| Compound | Symmetry | Case | Method | Remark | Result | expt. |
|---|---|---|---|---|---|---|
| BaSrHf2Se12 | - | two-dimensional crystal | rVV10 | doubtful | DOS near E_F (about ±0.4 eV) 0.335 states/eV per atom | - |
| Ta2Nb3N5 | P-6m2 | C substituting for N (next to 3 Nb and 3 Ta), 20% C | r2SCAN meta-GGA | - | DOS near E_F (about ±0.4 eV) 0.264 states/eV per atom | - |
| rutile vanadium(IV) oxide (100) surface | - | 11.3 Å thick film | r2SCAN meta-GGA | - | DOS near E_F (about ±0.2 eV) 0.328 states/eV per atom; spin polarization near E_F 100 %; maximum atom-resolved spin moment 1.061 μ_B | - |
| Cd2Cl3Br | P3m1 | S substituting for Br, 1 in 4 | MACE-MPA-0 (machine-learned potential) | doubtful: it includes the strain energy of another functional's geometry | energy of substitution 1.91 eV | - |
| Al4P3As | P-4m2 | Ge substituting for P (site 2 of 2), under +1.5% of biaxial strain in the (001) plane, 1 in 12 | GGA-PBE | doubtful | net spin magnetization integrated over the cell 0.326 μ_B; maximum atom-resolved spin moment 0.040 μ_B | - |
| CsCl-type caesium iodide (110) surface | - | 16.5 Å thick film | r2SCAN meta-GGA | doubtful: it includes the strain energy of another functional's geometry | surface formation energy 0.14 J/m² | - |
| AlB2N3 (100) surface | Imm2 | 5.5 Å thick film | GGA-PBE | - | EA 3.10 eV | - |
| elemental gallium-I (010) surface | - | 11.5 Å thick film | GGA-PBE | - | vacuum work function 4.44 eV | Ga (Cmce): work function = 4.2 eV |
| Sc4InN5 | C2/m | - | GGA-PBEsol | without LO-TO splitting | highest-frequency Γ mode without LO–TO splitting 595 cm⁻¹ | - |
| FeNiB2 (110) surface | Amm2 | 4.1 Å thick film | CHGNet 0.3.0 (machine-learned potential) | - | surface formation energy 1.14 J/m² | - |
| TiSi2 (titanium disilicide) | - | film, in (001) orientation,, thickness ~11 Å, Ta replacing the outermost Ti atoms | GGA-PBE | - | DOS near E_F (about ±0.2 eV) 0.716 states/eV per atom | - |
| maldonite (Au2Bi) | - | neutral Bi antisite on the Au site (Bi(Au)), supercell size: 24 atoms, chemical potential limit: Bi-rich | GGA-PBE | doubtful | energy of formation 1.25 eV | - |
| LiInS2 (lithium indium disulfide) | - | film, in (11-20) orientation,, approximately 8 Å thick, indexed in the ordered unit cell, with O on the outermost S sites | PBE+D4 | - | calculated E_gap 2.28 eV | - |
| zincblende mercury(II) selenide | - | Bi atom occupying a Se lattice site (Bi(Se)), on 1 of 16 sublattice sites | MACE-MPA-0 (machine-learned potential) | - | energy of substitution 1.14 eV | - |
| tetragonal chromium monoboride (110) surface | I41/amd | 5.1 Å thick film | MACE-MPA-0 (machine-learned potential) | - | surface formation energy 3.00 J/m² | - |
| ordered Zn0.5Cd0.5O (110) surface | P4/mmm | 6.8 Å thick film | GGA-PBEsol | - | DOS near E_F (about ±0.2 eV) 0.080 states/eV per atom | - |
| ordered NbAs0.25P0.75 | C2 | - | GGA-PBEsol | - | calculated density 7.028 g/cm3; nearest-neighbor distance averaged over all atoms 2.525 Å; length of lattice vector a 4.737 Å; lattice parameter b 11.36 Å; cell length c 4.737 Å; angle β between the conventional lattice vectors a and c 90.44 degrees | - |
| SiC (carborundum) | I-4m2 | N atom occupying a C lattice site (N(C)), (001)-oriented, in-plane biaxial strain of +1%, 1 of 16 sites doped | GFN1-xTB (tight binding) | - | calculated largest gap near E_F 1.784 eV; calculated occupied-unoccupied gap 0.000 eV | undoped SiC (hexagonal, c = 1.5117 nm, P63mc): band gap = 2.86 eV (300 K) |
| wurtzite CdTe | P63mc | - | GGA-PBE | - | formation enthalpy -0.46 eV per atom | CdTe (cubic, F-43m): formation enthalpy = -100.8 kJ/mol (298 K) |
| SnGeSi6O16 | C2 | - | GGA-PBEsol | - | formation enthalpy -2.54 eV per atom | - |
| NaBS2 (sodium metathioborate) | P21/c | (110) surface plane, 8.5 Å thick film | GGA-PBEsol | - | EA 3.06 eV | - |
| WN (tungsten mononitride) | P63/mmc | - | vdW-DF | - | DOS near E_F (about ±0.4 eV) 0.342 states/eV per atom | - |
| 3R-CaSi2 | R-3m | (10-11) surface, 6.5 Å film | DFT-LDA | - | vacuum work function 4.14 eV | - |
| InGa2SbAs2 | P3m1 | Zn atom occupying a Ga lattice site (Zn(Ga)) (next to 1 As and 3 Sb), on 1 of 8 sublattice sites | PET-OMat-S (machine-learned potential) | - | energy of substitution 0.42 eV | - |
| NbZrN2 | P-6m2 | S atom occupying a N lattice site (S(N)), on 1 of 18 sublattice sites | GGA-PBEsol | - | energy of substitution 2.71 eV | - |
| TaMoS2Se2 | P3m1 | - | GGA-PBE | doubtful | DOS near E_F (about ±0.4 eV) 0.349 states/eV per atom | - |
| orthorhombic tridymite (silicon(IV) oxide) | C2221 | (110) surface plane, 13.1 Å thick film | GGA-PBEsol | - | nearest-neighbor distance averaged over all atoms 1.590 Å; slab thickness d between the centres of the outermost atoms 11.78 Å; minimum atomic pair distance r_min 1.538 Å | - |
| Sc2InN3 (10-10) surface | P-3m1 | 11.2 Å thick film | rev-vdW-DF2 | doubtful: it includes the strain energy of another functional's geometry | surface formation energy 3.04 J/m² | - |
| TiS (titanium monosulphide) | P-6m2 | - | GGA-PBE | - | cell volume per atom 14.9 Å³/atom | TiS (R-3m): volume = 14.86 Å³/atom (diffraction) |
| anatase-type tin(IV) oxide (001) surface | - | 5.2 Å thick film | LAK | - | EA 6.58 eV | SnO2 (P42/mnm): electron affinity = 4.8 eV |
| In2Ga3AlP6 | P1 | - | GGA-PBE | - | length of lattice vector a 3.995 Å; lattice parameter b 6.932 Å; cell length c 10.57 Å | - |
| PbCdS2 (11-20) surface | R-3m | 4.0 Å thick film | HSE06@PBE | - | calculated E_gap 2.79 eV | - |